DFT results

r2SCAN predicts that CaMg₂P₂ in P3̄m1 has a crystal density of 2.324 g/cm3, an average nearest-neighbor distance of 2.651 Å, a lattice parameter a of 4.228 Å, a c of 6.952 Å and a mean P–neighbor distance (7 nearest neighbors) of 2.767 Å.
r2SCAN predicts that Ba₄SrAu₂S₇O in Cm has a calculated bandgap of 0.48 eV.
r2SCAN+rVV10 gives Na₂CdSnTe₄ in I4̄ (same cell size and shape as Na₂ZnSnTe₄) a calculated minimum direct band gap of 1.532 eV.
r2SCAN predicts that Si2CGe in Pmm2 (-2.25% uniaxial strain along [010], other dimensions held) has a DOS within ~0.2 eV of E_F of 0.053 states/eV per atom, a strain-induced change in total energy of 5.861 meV atom⁻¹ and a uniaxial stress σ (positive in tension) of -5.526 GPa.
GFN1-xTB (tight binding) gives GaB3N4 in Pm (on the lattice of ScB3N4) (remark: without LO-TO splitting) a highest phonon wavenumber at q = 0 (without LO–TO splitting) of 1114 cm-1.
rVV10 predicts that CuC₂N₂S₂ in P1̄ has a volume of 17.2 Å³ per atom. When it is measured, the volume is 17.25 Å³/atom (300 K, diffraction).
HSE06 gives Sc2TaPt3 in Immm a volume of 18.2 Å³ per atom.
r2SCAN gives NaLi₂ScP₂ in P3̄m1 a direction-averaged hole mass m_h (harmonic mean) of 0.366 m_0.
PBEsol+SOC gives Ti₂AuAg₃ in P4mm (same cell size and shape as Sc₂AuAg₃) a net magnetization of 0.16 Bohr magnetons per atom.
r2SCAN+D3(BJ) gives nickel diselenide (NiSe₂) in P3̄m1 (-2.4% (0001) biaxial strain) an ε_⊥ (normal to the (0001) plane) of 3.302 %.
MS-B86bl gives HfMnAu₄ in P4/mmm a formation energy of -0.48 eV per atom.
PBEsol predicts that MgHg2Se3 in Cm has a volume of 27.9 Å³ per atom.
evGW0@PBEsol predicts that GaAl₃N₄ in P4̄m2 (-1% (100) biaxial strain) has a calculated bandgap of 4.73 eV. As measured, GaAl3N4 (alloy, P63mc) has a band gap of 5.2 eV (film, doped, 295 K, photoluminescence).
AK13 gives SrAgSCl in P4/nmm (+2.4% uniaxial strain along [001], other dimensions held) a calculated minimum direct band gap of 2.453 eV.
GLLB-SC predicts that Ba3In2As3P in C2 (at 3 GPa) has a calculated minimum direct band gap of 1.992 eV.
revTPSS predicts that Ga3Al2AsSb4 in R3m has a DOS within ~0.2 eV of E_F of 0.035 states/eV per atom.